DFT results

Q: What does HSE give for AgI (Cm)?
A: The calculated smallest direct gap is 2.27 eV.
As measured, AgI (P63mc) has a band gap of 2.8 eV.